{"compound": "TiMoS₂Se₂", "space_group": "P3m1, trigonal", "system": "As_{Se} (next to 3 Ti), substituted fraction x = 1/8", "method": "GFN1-xTB (tight binding)", "remark": "doubtful: it relaxed to a cell whose proportions differ from the given one's by over 8%", "average DOS within approximately ±0.4 eV of the Fermi level [states/eV per atom]": 0.507}
{"compound": "wurtzite gallium(III) antimonide", "space_group": "P6₃mc, hexagonal", "system": "(11-20) face, thickness t = 12.8 Å", "method": "PBE0+D3(BJ)-ATM", "conduction band minimum below the vacuum level [eV]": 3.40, "experimental value": "GaSb (zinc blende, F-43m): electron affinity 4.06 eV"}
{"compound": "GeTiO3", "system": "sheet", "method": "PBEsol", "a-axis length [Å]": 4.982, "vertical height h between the lowest and highest atoms [Å]": 4.062}
{"compound": "orthorhombic platinum monosilicide", "system": "(001) face, thickness t = 14.8 Å", "method": "LDA", "work function Φ [eV]": 4.94, "experimental value": "PtSi (Pnma): work function 5.4 eV (approximate mid-value of reported values)"}
{"compound": "PdPb₂", "space_group": "I4/mcm, tetragonal", "system": "(101) face, thickness t = 9.1 Å", "method": "PBEsol", "remark": "doubtful", "average DOS within approximately ±0.2 eV of the Fermi level [states/eV per atom]": 0.558}
{"compound": "boron nitride (BN)", "space_group": "P-6m2, hexagonal", "system": "2D slab, 4-layer", "method": "rVV10", "mean nearest-neighbour (NN) spacing [Å]": 1.455, "vertical height h between the lowest and highest atoms [Å]": 9.981, "average interlayer distance d [Å]": 3.326}
{"compound": "TiMoGe₂Si₂", "space_group": "C2, monoclinic", "system": "(100) face, thickness t = 6.3 Å", "method": "PBEsol", "work function Φ [eV]": 4.42}
{"compound": "carbon (C)", "space_group": "Fmmm, orthorhombic", "system": "neutral Oᵢ, 48-atom supercell, elemental reference states", "method": "rVV10", "energy of formation [eV]": 1.56}
{"compound": "2H-copper indium oxide", "system": "(11-20) face, thickness t = 6.6 Å", "method": "LDA", "conduction band minimum below the vacuum level [eV]": 4.82}
{"compound": "Ag₂AlGaAs₂I₂", "space_group": "C2, monoclinic", "method": "PBEsol+D3", "remark": "doubtful: it includes the strain energy of another functional's geometry", "formation energy [eV/atom]": -0.22}
{"compound": "Nb₂Mo₃", "space_group": "I4/mmm, tetragonal", "method": "PBEsol", "average DOS within approximately ±0.2 eV of the Fermi level [states/eV per atom]": 0.531}
{"compound": "GaAlO₃", "space_group": "R-3, rhombohedral", "system": "(10-11) face, thickness t = 16.3 Å", "method": "PBE", "theoretical min. direct gap [eV]": 2.529, "experimental value": "GaAlO3 (alloy, R-3c): band gap 6.45 eV (film, XPS energy-loss onset)"}
{"compound": "Cu2GaAlO4", "space_group": "P-3m1", "system": "(11-20) surface, 4.4 Å film", "method": "SevenNet-l3i5 (machine-learned potential)", "surface energy per unit area [J/m^2]": 1.09}
{"compound": "RuNi2Si6", "space_group": "I4/mmm", "method": "PBE", "lowest zone-center optical phonon frequency (negative if imaginary) [1/cm]": 114.6}
{"compound": "Sr₂HfTiO₆", "space_group": "Fm-3m, cubic", "method": "PBE", "remark": "doubtful: it includes the strain energy of another functional's geometry", "ΔE_mix vs. Pm-3m SrTiO₃ and Pm-3m SrHfO₃ [meV atom⁻¹]": 4.554}
{"compound": "CdHgSeTe", "space_group": "R3m, rhombohedral", "system": "(11-20) face, thickness t = 8.9 Å", "method": "HSE06", "theoretical energy band gap [eV]": 1.55}
{"compound": "alpha-quartz silicon(IV) oxide", "space_group": "P3₂21, trigonal", "method": "LDA", "formation energy [eV/atom]": -3.06, "experimental value": "formation enthalpy -910.94 kJ/mol (alpha, 298 K)"}
{"compound": "GeSi3O8", "space_group": "Cmmm", "system": "neutral Si vacancy (site 1 of 2), 24-atom cell", "method": "PBEsol", "remark": "doubtful: the moment doesn't fit the electron count, so bands are partly filled on this k-mesh", "total spin moment per cell [μ_B]": 3.656, "maximum spin magnetic moment on a single atom [μ_B]": 0.478}
{"compound": "CO2", "space_group": "P3121", "method": "HSE06", "theoretical largest eigenvalue gap in the neighborhood of the Fermi level [eV]": 8.418, "theoretical electronic gap between occupied and empty levels [eV]": 8.418}
{"compound": "TaNbAsP", "space_group": "Imm2, orthorhombic", "system": "(010) face, thickness t = 10.2 Å", "method": "LDA", "remark": "doubtful: it includes the strain energy of another functional's geometry", "surface energy per unit area [J/m^2]": 2.90}
{"compound": "PbF2", "space_group": "P41212", "system": "(001) surface, 12.1 Å film", "method": "r2SCAN", "conduction band minimum below the vacuum level [eV]": 2.04}
{"compound": "TaSiC₂", "space_group": "P6₃mc, hexagonal", "system": "neutral v_{Si}, 32-atom supercell, elemental reference states", "method": "LDA", "remark": "doubtful: it includes the strain energy of another functional's geometry", "energy of formation [eV]": 4.72}
{"compound": "ordered Sn₀.₁₂₅Ge₀.₈₇₅", "space_group": "Amm2, orthorhombic", "system": "Sb_{Sn}, substituted fraction x = 1/4", "method": "r2SCAN", "a-axis length [Å]": 4.108, "b-axis lattice constant [Å]": 8.233, "cell parameter along the c axis [Å]": 11.63, "mean dopant-site bond length (CN = 4) [Å]": 2.638, "volumetric strain based on volume per atom [%]": 0.959}
{"compound": "Zn₂SnSiN₄", "space_group": "Pc, monoclinic", "method": "PBE+D3(BJ)", "volume per atom [Å3/atom]": 12.0}